Computed values

Al₅P₂AsSb₂ (R3m) by HSE06 hybrid DFT => mean atomic volume 24.3 Å3/atom
GaInS₂Se (Cmc2₁), -0.75% uniaxial strain along [010] by rVV10 => mean atomic volume 24.1 Å3/atom
PdAgMn₄Nb₆ (I4/mmm) by GGA-PBEsol => mean atomic volume 14.9 Å3/atom
In2GaAlAs4 (P-4m2) by DFT-LDA => mean atomic volume 24.7 Å3/atom
Sc₂Rb₂F₄Br₃Cl (I4mm) by r2SCAN meta-GGA => mean atomic volume 24.8 Å3/atom
MgTe (R-3m) by r²SCAN+D3(BJ) => mean atomic volume 32.8 Å3/atom [experiment: MgTe (P63mc): volume 32.42 Å³/atom (diffraction)]
AlB₅P₅As (Pm) by rMS-RPBEl => mean atomic volume 13.5 Å3/atom
Sn₂Se₃ (C2/m) by optPBE-vdW => mean atomic volume 27.5 Å3/atom
ZrS2 (R-3m) by r²SCAN+rVV10 => mean atomic volume 23.4 Å3/atom
AgCuB₂S₄ (I4̄) by r2SCAN meta-GGA => mean atomic volume 15.1 Å3/atom
NiZrSi₄ (R3̄m) by PET-OMat-S (machine-learned potential) => mean atomic volume 15.9 Å3/atom
Ca₂SrF₆ (P3̄1m) by vdW-DF-cx => mean atomic volume 16.6 Å3/atom
Rb2AuBr (Cmcm) by CAM-B3LYP => mean atomic volume 41.5 Å3/atom
BeMg3SeTe3 (Cm) by GGA-PBEsol => mean atomic volume 28.4 Å3/atom
ordered PbS₀.₅Se₀.₅ (R3̄m) by SCAN+rVV10 => mean atomic volume 27.4 Å3/atom
InGa2As2Sb (P3m1) by PET-OMat-S (machine-learned potential) => mean atomic volume 27.9 Å3/atom